With MACE-MPA-0 (machine-learned potential), we obtain for CaAl₂ZrO₆ (space group R32) (remark: without LO-TO splitting) a highest-frequency Γ mode without LO–TO splitting of 767 1/cm.
When Sn (diamond cubic (alpha-Sn), Fd-3m) is measured, the highest zone-centre phonon is 198 cm⁻¹ (film, 300 K, Raman spectroscopy). With PET-OMat-S (machine-learned potential), we obtain for alpha-Sn (space group Fd-3m) (remark: without LO-TO splitting) a highest-frequency Γ mode without LO–TO splitting of 178 1/cm.
With MACE-MPA-0 (machine-learned potential), we obtain for ZrNb2MoN4 (space group P2/m) (remark: without LO-TO splitting) a highest-frequency Γ mode without LO–TO splitting of 505 1/cm.
Measurements on CaSi2 (layered Zintl phase, R-3m) find a highest zone-centre phonon of 415 cm⁻¹ (powder, Raman spectroscopy). Calculations on 3R-CaSi2 (space group R-3m) with r²SCAN (remark: without LO-TO splitting) yield a highest-frequency Γ mode without LO–TO splitting of 425 1/cm.
With PBEsol, we obtain for InAl₅As₆ (space group P3m1) (+3.6% shear strain between [1-100] and [11-20]) (remark: without LO-TO splitting) a highest-frequency Γ mode without LO–TO splitting of 379 1/cm.
Calculations on CePbGa₂O₆ (space group R32) with SevenNet-0 (machine-learned potential) (remark: without LO-TO splitting) yield a highest-frequency Γ mode without LO–TO splitting of 644 1/cm.
Calculations on Cd₅S₃Se₂ (space group R3m) (+2% biaxial strain in the (0001) plane) with PBEsol (remark: without LO-TO splitting) yield a highest-frequency Γ mode without LO–TO splitting of 283 1/cm.
With SevenNet-l3i5+D3(BJ) (machine-learned potential), we obtain for In2SeS (space group R3m) (+2.25% shear strain between [1-100] and [0001]) (remark: without LO-TO splitting) a highest-frequency Γ mode without LO–TO splitting of 263 1/cm.
With PBE+D3(BJ), we obtain for L10 AuAg (remark: without LO-TO splitting) a highest-frequency Γ mode without LO–TO splitting of 170 1/cm.
With PBEsol, we obtain for NiRu (space group P4/mmm) (remark: without LO-TO splitting) a highest-frequency Γ mode without LO–TO splitting of 243 1/cm.
With EAM (force field), we obtain for CoAgCu2 (space group C2/m) (remark: without LO-TO splitting) a highest-frequency Γ mode without LO–TO splitting of 249 1/cm.
Calculations on Ti2YScO6 (space group P3m1) with SevenNet-l3i5 (machine-learned potential) (remark: without LO-TO splitting) yield a highest-frequency Γ mode without LO–TO splitting of 525 1/cm.
Calculations on titanium nitride (-2.4% uniaxial strain along [111]) with SevenNet-0 (machine-learned potential) (remark: without LO-TO splitting) yield a highest-frequency Γ mode without LO–TO splitting of 511 1/cm.
With LDA, we obtain for InGaPAs (space group P4̄m2) (remark: without LO-TO splitting) a highest-frequency Γ mode without LO–TO splitting of 349 1/cm.
With PET-MAD-S 1.6 (machine-learned potential), we obtain for ZnTlGe (space group P63mc) (remark: without LO-TO splitting) a highest-frequency Γ mode without LO–TO splitting of 225 1/cm.
Measurements on BaSnF4 (P4/nmm) find a highest zone-centre phonon of 467 cm⁻¹ (powder, Raman at ambient pressure). With PBE+D3(BJ), we obtain for barium tetrafluorostannate (space group P4/nmm) (+3% uniaxial strain along [110]) (remark: without LO-TO splitting) a highest-frequency Γ mode without LO–TO splitting of 444 1/cm.
Calculations on CdZnTe₂ (space group P4̄m2) with LDA (remark: without LO-TO splitting) yield a highest-frequency Γ mode without LO–TO splitting of 183 1/cm.
With SevenNet-l3i5 (machine-learned potential), we obtain for Lu₂InGaO₆ (space group P3̄m1) (remark: without LO-TO splitting) a highest-frequency Γ mode without LO–TO splitting of 615 1/cm.
Calculations on Al₂PSb (space group R3m) (+1.6% biaxial strain in the (0001) plane, other dimensions held) with PBEsol (remark: without LO-TO splitting) yield a highest-frequency Γ mode without LO–TO splitting of 403 1/cm.
With PET-OMat-S (machine-learned potential), we obtain for LaMnCo (space group Imma) (remark: without LO-TO splitting) a highest-frequency Γ mode without LO–TO splitting of 188 1/cm.
Calculations on Fe₃PtPd₄ (space group P4/mmm) with MACE-MPA-0 (machine-learned potential) (remark: without LO-TO splitting) yield a highest-frequency Γ mode without LO–TO splitting of 214 1/cm.
With PBEsol, we obtain for hcp Ni (space group P63/mmc) (+1.6% uniaxial strain along [1-100]) (remark: without LO-TO splitting) a highest-frequency Γ mode without LO–TO splitting of 305 1/cm.
Calculations on GeSi₇ (space group Pmm2) with LDA (remark: without LO-TO splitting) yield a highest-frequency Γ mode without LO–TO splitting of 512 1/cm.
Experiment gives InN (F-43m) a highest zone-centre phonon of 457 cm⁻¹ (film, Raman scattering). Calculations on indium nitride with PBE (remark: without LO-TO splitting) yield a highest-frequency Γ mode without LO–TO splitting of 544 1/cm.
With MACE-MPA-0+D3(BJ) (machine-learned potential), we obtain for BaCaSn₂O₆ (space group I4̄2m) (remark: without LO-TO splitting) a highest-frequency Γ mode without LO–TO splitting of 719 1/cm.
Calculations on Sn3S2Te (space group P-3m1) with LDA (remark: without LO-TO splitting) yield a highest-frequency Γ mode without LO–TO splitting of 222 1/cm.
In the lab, unstrained SiC (3-layer polytype, F-43m) shows a highest zone-centre phonon of 795 cm⁻¹ (Raman). Calculations on 4H-silicon carbide (-1.6% uniaxial strain along [0001]) with Tersoff (force field) (remark: without LO-TO splitting) yield a highest-frequency Γ mode without LO–TO splitting of 1004 1/cm.
With MACE-MPA-0+D3(BJ) (machine-learned potential), we obtain for MgSiP2O8 (space group Amm2) (remark: without LO-TO splitting) a highest-frequency Γ mode without LO–TO splitting of 1229 1/cm.
With PBEsol, we obtain for CsCl-type PdLi (space group Pm3̄m) (remark: without LO-TO splitting) a highest-frequency Γ mode without LO–TO splitting of 397 1/cm.
With PBEsol, we obtain for GaAlN₂ (space group P3m1) (remark: without LO-TO splitting) a highest-frequency Γ mode without LO–TO splitting of 699 1/cm.
With r²SCAN, we obtain for CaMg2N2 (space group P-3m1) (remark: without LO-TO splitting) a highest-frequency Γ mode without LO–TO splitting of 521 1/cm.
With MACE-MPA-0+D3(BJ) (machine-learned potential), we obtain for sodium hexafluoroindate (space group Fm3̄m) (at 20 GPa) (remark: without LO-TO splitting) a highest-frequency Γ mode without LO–TO splitting of 744 1/cm.